Experiment gives BaCrO4 (Pnma) a bulk modulus of 53 GPa (high-pressure X-ray diffraction in methanol-ethanol).
Q: What does PBEsol give for BaCrO4 in Cmcm?
A: The bulk modulus is 45 GPa.